| crystal | space group | case | method | remark | result | measured |
|---|---|---|---|---|---|---|
| tetragonal PdVN₂ | I4̄2d | - | DFT (PBEsol) | - | DOS near E_F (about ±0.2 eV) 0.690 states/eV per atom | - |
| rhombohedral Ga₃Ni₄Mg | R3̄m | - | DFT (r2SCAN) | - | DOS near E_F (about ±0.2 eV) 0.421 states/eV per atom | - |
| cubic BiRuTi₆ | Pm3̄ | at 6 GPa | DFT (r2SCAN) | doubtful: the average over energy may be far from the value at the Fermi level itself, and can even change the other way | DOS near E_F (about ±0.2 eV) 1.186 states/eV per atom | - |
| tetragonal Ni₂YGe₂ | I4/mmm | - | vdW-DF-cx | - | DOS near E_F (about ±0.2 eV) 0.665 states/eV per atom | - |
| Cr4Al3 | I4/mmm | +1.6% biaxial strain in the (001) plane | DFT (PBEsol) | doubtful | DOS near E_F (about ±0.2 eV) 0.450 states/eV per atom; electron spin polarization in an energy window around E_F 14.97 %; maximum spin magnetic moment on a single atom 0.858 μ_B; elastic strain energy 5.796 meV atom⁻¹; average in-plane stress (tensile positive) 4.674 GPa | - |
| trigonal Pd₂Co₅Mn₃ | P3m1 | - | DFT (r2SCAN) | - | DOS near E_F (about ±0.2 eV) 0.756 states/eV per atom; electron spin polarization in an energy window around E_F -63.30 %; maximum spin magnetic moment on a single atom 3.517 μ_B | - |
| Cs2RbRhO6 | Fm-3m | - | rev-vdW-DF2 | - | DOS near E_F (about ±0.2 eV) 1.461 states/eV per atom | - |
| trigonal Mo₂TiSSe₅ | P3m1 | - | SCAN+rVV10 | doubtful | DOS near E_F (about ±0.2 eV) 0.433 states/eV per atom | - |
| tetragonal In₃PSb₂ | P4/mmm | - | hybrid DFT (HSE06) | - | DOS near E_F (about ±0.2 eV) 0.404 states/eV per atom | - |
| hexagonal CrS | P6₃/mmc | on the lattice of CrSe | DFT (r2SCAN) | - | DOS near E_F (about ±0.2 eV) 0.440 states/eV per atom; electron spin polarization in an energy window around E_F 100 %; maximum spin magnetic moment on a single atom 3.592 μ_B | unstrained CrS (monoclinic, C2/c): ordered moment = 3.4 μB (for Cr, neutron diffraction) |
| cubic CoV | Pm3̄m | +3% uniaxial strain along [111] | DFT (PBEsol) | - | DOS near E_F (about ±0.2 eV) 1.077 states/eV per atom; mean magnitude of the group velocity on the Fermi surface 2.568 10⁵ m/s; electron spin polarization in an energy window around E_F 66.90 %; maximum spin magnetic moment on a single atom 1.194 μ_B; MAE (positive for easy axis) 0.003 meV atom⁻¹; MAE density (easy axis if positive) 0.043 MJ/m³ | - |
| hexagonal FeNi₃ | P6₃/mmc | - | hybrid DFT (HSE06) | - | DOS near E_F (about ±0.2 eV) 0.295 states/eV per atom; electron spin polarization in an energy window around E_F -13.86 %; maximum spin magnetic moment on a single atom 3.462 μ_B | FeNi3 (Pm-3m): ordered moment = 2.75 μB (for Fe, neutron diffraction) |